Computed values

formula; space group; case; functional; remark; result; measured
orthorhombic KInTe (potassium indium telluride); No. 63; -; PET-MAD-S 1.6 (machine-learned potential); without LO-TO splitting; top zone-centre optical mode 179 1/cm; -
tetragonal Ti2Rh4Ni2B (titanium rhodium nickel boride); No. 139; -; HSE06; -; formation energy from the elements -0.75 eV per atom; -
monoclinic Sr6AsP2At3; No. 12; -; vdW-DF2; -; calculated direct band gap 1.570 eV; -
HfCuGeSi; P4/nmm; -; MACE-MPA-0 (machine-learned potential); -; min. optical phonon freq. at Γ (imag. as negative) 83.43 1/cm; -
Ac2SeTeBr2; P-3m1; -; r2SCAN+rVV10; -; formation energy from the elements -2.08 eV per atom; -
monoclinic intermetallic CoAu3Cu; No. 15; -; r2SCAN; not the ground state; magnetic moment 0.42 μB/atom; -
hexagonal LaSF; No. 194; -; LDA; -; average volume per atom 18.4 A^3/atom; LaSF (P4/nmm): volume = 18.96 Å³/atom (diffraction)
trigonal ZrMoSnS6 (zirconium molybdenum tin sulfide); No. 156; -; r2SCAN+rVV10; -; "ρ 4.349 g/cm^3; avg. NN distance rNN 2.517 Å; a-axis lattice constant 3.541 Å; cell length c 17.52 Å; mean Mo-site bond distance (CN = 6) 2.474 Å"; -
monoclinic Ca2MgMoO6 (calcium magnesium molybdenum oxide); No. 12; -; WC; doubtful: it includes the strain energy of another functional's geometry; formation energy from the elements -2.79 eV per atom; -
cubic Rb2SeCl6; No. 225; -; LDA; -; hole effective mass (harmonic mean over directions) 2.381 m_e; -
Lu2AsTe; P3m1; -; r2SCAN+SOC; doubtful: it includes the strain energy of another functional's geometry; total energy with respect to the P63/mmc-ordered phase 53.32 meV per atom; -
orthorhombic HfS3 (hafnium sulfide); No. 63; +2% biaxial strain in (010), no Poisson relaxation; PET-MAD-S 1.6+D3(BJ) (machine-learned potential); -; "total energy per atom referenced to zero strain 6.933 meV per atom; mean biaxial stress (tension positive) 2.599 GPa"; -
monoclinic Ca2P2O7; No. 12; -; PBEsol; -; "hole effective mass (harmonic mean over directions) 2.479 m_e; Hill shear modulus 45.10 GPa; VRH Young's modulus 117.0 GPa; maximum zone-centre vibrational frequency of the computational cell 1149 1/cm; Voigt-Reuss-Hill Poisson ratio ν_VRH 0.297; longitudinal sound speed in the polycrystalline material 7.267 km/s"; -
cubic Sc2Ti6N (scandium titanium nitride); No. 225; uniaxial strain ε = -1.5% along [001]; PBEsol; -; "near-Fermi-level density of states (DOS, window half-width ≈ 0.2 eV) 1.262 states/eV per atom; total energy per atom referenced to zero strain 0.796 meV per atom; uniaxial stress σ (positive in tension) -0.992 GPa"; -
trirutile-type TiLi2F6; -; -; M08-HX; -; calculated energy band gap 10.80 eV; -
tetragonal La2NiSnO6 (lanthanum nickel tin oxide); No. 123; at 6 gigapascals; HSEsol; -; calculated energy band gap 1.55 eV; -